Calculated properties

[DFT (r2SCAN)] intermetallic Ti3Ni4 in P-6m2: ΔHf = -0.3 eV per atom
[hybrid DFT (HSE06)] cesium lithium fluoride (CsLiF2) in C2/c: V/N = 18 Å³/atom [measured: volume = 17.88 Å³/atom (diffraction)]
[a learned potential] CdI2-type NiO2: relative energy ΔE of the most stable other search candidate vs. this crystal (both optimised with a machine-learned potential alone) = -15 meV atom⁻¹
[DFT (r2SCAN)] copper mercury sulfide (Cu2Hg2S3) in C2: ΔHf = -0.2 eV per atom
[diffusion Monte Carlo on cohesion (with LDA's fixed nodes)] Rb2TeO3 in P-3: atomisation energy per atom calculated with diffusion QMC = 3.54 eV per atom
[hybrid DFT (HSE06)] ZrOSe in P4/nmm: theoretical band gap = 1.4 eV
[DFT (r2SCAN)] potassium niobium oxide (KNbO3) in Ima2: ΔHf = -2.7 eV per atom [measured: KNbO3 (orthorhombic perovskite, Amm2): formation enthalpy = -1336 kJ/mol (powder, 298 K, oxide melt solution calorimetry with thermochemical cycle)]
[TASK] MgCN2 in I-42d: theoretical band gap = 5.0 eV
[a study of an altermagnet's splitting in HSE06 (with r²SCAN+U's k-mesh correction)] magnesium manganese fluoride (MgMnF4) in I41md: average altermagnetic splitting ⟨ΔE⟩ from HSE06 = 0.061 eV
[r²SCAN+rVV10] Eu2I3Br in Pmc21: G-modulus = 12 GPa, Young's modulus (Y) = 31 GPa
[r²SCAN+rVV10] copper chromium sulfide (CuCrS2) in R3m: energy gain of noncollinear order over the lowest collinear state = 0.0 meV per magnetic atom, stabilisation energy of non-collinear magnetic order at fixed crystal structure = 0.0 meV per magnetic atom, noncoplanar energy gain ΔE vs. the lowest collinear or coplanar spin arrangement = 0.0 meV per magnetic atom, energy gain of the lowest magnetic state found (collinear or noncollinear) over the trial's own order = 0.0 meV per magnetic atom, resultant moment per magnetic site with spin orientations relaxed = 0.00 μ_B, net magnetization after relaxing the spin orientations = 0.00 T
[r²SCAN+rVV10] MgSb2O4 in I4/mmm: V/N = 14 Å³/atom